Calculated properties

When V₄BiAgO₁₂ (P1̄) (+3% [010] uniaxial strain) is calculated with PBE, the volume is 16 Å³/atom.
When Al₂ScLaO₆ (I4̄2m) is calculated with SevenNet-l3i5 (machine-learned potential), the volume is 10 Å³/atom.
We ran r2SCAN on KO₃Br (R3m) and found that its volume is 17 Å³/atom. In the lab, it shows a volume of 16.95 Å³/atom (diffraction).
We ran r2SCAN on Al₆Sb₅Bi (P4̄m2) and found that its volume is 30 Å³/atom.
When OsFe2Pt (P4/mmm) is calculated with PBEsol, the volume is 13 Å³/atom.
We ran SevenNet-l3i5 (machine-learned potential) on Mn₂IrFe (Fm3̄m) and found that its volume is 13 Å³/atom.
We ran PBE+D3(BJ) on GaBiSe₂Te (R3m) and found that its volume is 27 Å³/atom.
We ran r2SCAN on TiPbO₂Te (I4mm) (pressure: 5 GPa) and found that its volume is 17 Å³/atom.
When InGaPAs (R3m) (-1.2% biaxial strain in the (0001) plane) is calculated with GFN1-xTB (tight binding), the volume is 24 Å³/atom.
When Zr2Nb2Si3Ge (Pm) is calculated with PBE, the volume is 17 Å³/atom.
When Zn₃MgO₄ (P3m1) (pressure: 3 GPa) is calculated with MACE-MPA-0+D3(BJ) (machine-learned potential), the volume is 12 Å³/atom.
When InAlN2 (R3m) is calculated with TPSS, the volume is 13 Å³/atom.
When HfGeTi₂O₈ (Pmm2) (-1% (001) biaxial strain) is calculated with r2SCAN+rVV10, the volume is 11 Å³/atom.
When Ga₂NAs (R3m) (+0.75% [11̄00] uniaxial strain) is calculated with PBE, the volume is 17 Å³/atom.
When orthorhombic Cu₂GeSe₃ (Imm2) (+0.5% (001) biaxial strain) is calculated with LDA, the volume is 21 Å³/atom. When unstrained Cu2GeSe3 (Cc) is measured, the volume is 21.48 Å³/atom (293 K, diffraction).
We ran MACE-MPA-0 (machine-learned potential) on GaAlBi2 (P-4m2) and found that its volume is 33 Å³/atom.
We ran PBE on TiScLa₂O₆ (P4/mmm) (pressure: 8 GPa) and found that its volume is 12 Å³/atom.
When AlIn₃Cu₄O₈ (P2/m) (pressure: 6 GPa) is calculated with PBEsol, the volume is 12 Å³/atom.
We ran PET-OMat-S (machine-learned potential) on Pb3Ge2Te5 (R-3m) (+2% biaxial strain in the (10-10) plane) and found that its volume is 33 Å³/atom.
We ran optB88-vdW on hexagonal Rb₃Sb (P6₃/mmc) and found that its volume is 49 Å³/atom.
We ran rev-vdW-DF2 on 1T-PtSe2 (P-3m1) (-3% biaxial strain in the (0001) plane) and found that its volume is 21 Å³/atom. In the lab, unstrained PtSe2 (P-3m1) shows a volume of 20.18 Å³/atom (diffraction).
We ran PET-OMat-S (machine-learned potential) on AlGaTi₂ (Pmm2) (-1.5% [100] uniaxial strain) and found that its volume is 16 Å³/atom.
We ran PET-OMat-S (machine-learned potential) on SnSi₃CGe₃ (Amm2) (-2% [010] uniaxial strain) and found that its volume is 19 Å³/atom.
When rock-salt ZrC (Fm3̄m) is calculated with rVV10, the volume is 13 Å³/atom. When it is measured, the volume is 12.98 Å³/atom (298 K, diffraction).
We ran PBEsol on FeLi₂O₃ (C2/m) (+1% (001) biaxial strain) and found that its volume is 8 Å³/atom.
When Ti₃SrPb₂O₉ (Amm2) is calculated with SevenNet-0 (machine-learned potential), the volume is 13 Å³/atom.
We ran PET-OMAD-S (machine-learned potential) on Co₇Sc₄Ge₆ (Im3̄m) and found that its volume is 14 Å³/atom.
When Ga3PAs2 (Imm2) is calculated with GFN1-xTB (tight binding), the volume is 23 Å³/atom.
We ran PET-MAD-S 1.6 (machine-learned potential) on Y₅Sb₃ (P6₃/mcm) (+1% [11̄00] uniaxial strain) and found that its volume is 28 Å³/atom.
When Mo₂N (I4₁/amd) (-1% [001] uniaxial strain) is calculated with CHGNet 0.3.0 (machine-learned potential), the volume is 12 Å³/atom. Experimentally, unstrained Mo2N (I41/amd) has a volume of 11.76 Å³/atom (diffraction).
When Pt₇Si₄ (P6̄m2) is calculated with PW91, the volume is 16 Å³/atom.
We ran PBEsol on LiVO2 (R-3m) (-2% uniaxial strain along [0001]) and found that its volume is 8 Å³/atom.